First-principles data

monoclinic Cu3POSe3 [Cm]
functional: SevenNet-0 (machine-learned potential)
atomic volume: 18.7 Å³/atom

C14H14N4O6 [P-1], at 1.5 GPa
functional: r2SCAN+D3(BJ)
atomic volume: 8.1 Å³/atom
observed: C14H14N4O6 (P-1) at ambient pressure: volume 9.58 Å³/atom (150 K, diffraction)

tetragonal triuranium silicide, +1.6% biaxial strain in the (100) plane
functional: PET-OMat-S (machine-learned potential)
atomic volume: 19.5 Å³/atom
observed: unstrained U3Si (I4/mcm): volume 19.77 Å³/atom (diffraction)

cubic Y-Ga compound YGa3 [Pm-3m], -2% biaxial strain in the (001) plane
functional: PET-MAD-S 1.6 (machine-learned potential)
atomic volume: 18.7 Å³/atom

tetragonal titanium vanadium oxide TiVO4 [I-4m2], +0.75% biaxial strain in the (001) plane
functional: PET-OMat-S (machine-learned potential)
atomic volume: 11.7 Å³/atom

InZr2N MAX phase, +1.6% biaxial strain in the (0001) plane
functional: HSE06
atomic volume: 17.6 Å³/atom

SrIrO3 [Imma]
functional: MACE-MPA-0 (machine-learned potential)
atomic volume: 12.7 Å³/atom

cubic La-In compound LaIn3 [Pm-3m]
functional: WC
atomic volume: 26.3 Å³/atom

monoclinic palladium nickel germanide Pd5NiGe4 [Pm]
functional: PBEsol
atomic volume: 15.2 Å³/atom

cubic inverse perovskite Ca3GeO, at 4 GPa
functional: r2SCAN
atomic volume: 19.8 Å³/atom
observed: Ca3GeO (Pm-3m) at ambient pressure: volume 21.14 Å³/atom (diffraction)

tetragonal zirconium selenide Zr5Se4 [I4/m]
functional: SevenNet-l3i5 (machine-learned potential)
atomic volume: 22.8 Å³/atom

trigonal CrKS2O8 [P-3]
functional: PBEsol+U
atomic volume: 12.6 Å³/atom

tetragonal Co-Ag-Al compound CoAg6Al [P4/mmm], +0.75% biaxial strain in the (001) plane
functional: PBEsol
atomic volume: 15.7 Å³/atom

AlRuNi2C [P4/mmm]
functional: PBEsol
atomic volume: 11.1 Å³/atom

tetragonal iron aluminum germanide FeAlGe [I4mm]
functional: SevenNet-0 (machine-learned potential)
atomic volume: 13.0 Å³/atom

orthorhombic Hg6SSe2Te3 [Pmm2]
functional: r2SCAN
atomic volume: 31.8 Å³/atom

tetragonal indium gallium aluminum phosphide InGa2Al2P5 [I-4m2]
functional: PET-OMat-S (machine-learned potential)
atomic volume: 21.9 Å³/atom

tetragonal KIF [I4/mmm]
functional: r2SCAN
atomic volume: 27.8 Å³/atom

monoclinic Sn3Pb4S6Se [Cm], -1% uniaxial strain along [010]
functional: r2SCAN
atomic volume: 26.4 Å³/atom

monoclinic B5N3As2 [Cm], -1% biaxial strain in the (001) plane
functional: GFN1-xTB (tight binding)
atomic volume: 8.5 Å³/atom

rhombohedral barium zirconium nitride BaZrN2 [R-3m]
functional: PET-OMAD-S (machine-learned potential)
atomic volume: 15.6 Å³/atom

monoclinic barium copper hafnium sulfide Ba2Cu2HfS5 [C2/m]
functional: PET-MAD-S 1.6 (machine-learned potential)
atomic volume: 22.2 Å³/atom

trigonal Zn2Pb2Se3Te [P3m1]
functional: BEEF-vdW
atomic volume: 32.9 Å³/atom

monoclinic Ta-W compound Ta7W [C2/m]
functional: EAM (force field)
atomic volume: 17.7 Å³/atom

trigonal Fe-Al-Zn compound Fe9Al2Zn [P-3m1]
functional: PET-OMat-S (machine-learned potential)
atomic volume: 12.2 Å³/atom

orthorhombic SnSrOSe2 [P212121]
functional: r2SCAN
atomic volume: 27.3 Å³/atom

tetragonal Pt-Ni-Zn compound Pt2NiZn [I4/mmm], no spin
functional: PBEsol
atomic volume: 13.4 Å³/atom

RbLi3S2 [C2/m], +0.75% biaxial strain in the (100) plane
functional: HSE06
atomic volume: 20.9 Å³/atom

orthorhombic SnCu2GeO6 [Pmm2]
functional: r2SCAN+D3(BJ)
atomic volume: 11.9 Å³/atom

tetragonal magnesium copper titanium sulfide MgCu2TiS4 [I-4]
functional: r2SCAN
atomic volume: 19.6 Å³/atom

rhombohedral B5SbAs4 [R3m]
functional: GFN1-xTB (tight binding)
atomic volume: 13.7 Å³/atom

trigonal Hf5S2Se6Te2 [P3m1], +2.4% biaxial strain in the (0001) plane
functional: r2SCAN+D3(BJ)
atomic volume: 26.5 Å³/atom